Formula & Space group & Case & experimental value & Method & Volume [Å³/atom] \\
\hline
ZrMoW & #74 & - & - & DFT (PBEsol) & 18.0 \\
CrAl & #227 & biaxial ε$_{∥}$ = +3%, (110) plane & - & rMS-RPBEl & 14.5 \\
ordered MgTe$_{0.2}$Se$_{0.8}$ & #71 & biaxial ε$_{∥}$ = -1%, (100) plane & - & r2SCAN meta-GGA & 21.3 \\
CdI2-type VTe$_{2}$ & - & without spin polarization & VTe2 (C2/m): volume = 24.47 Å³/atom (diffraction) & rev-vdW-DF2 & 24.5 \\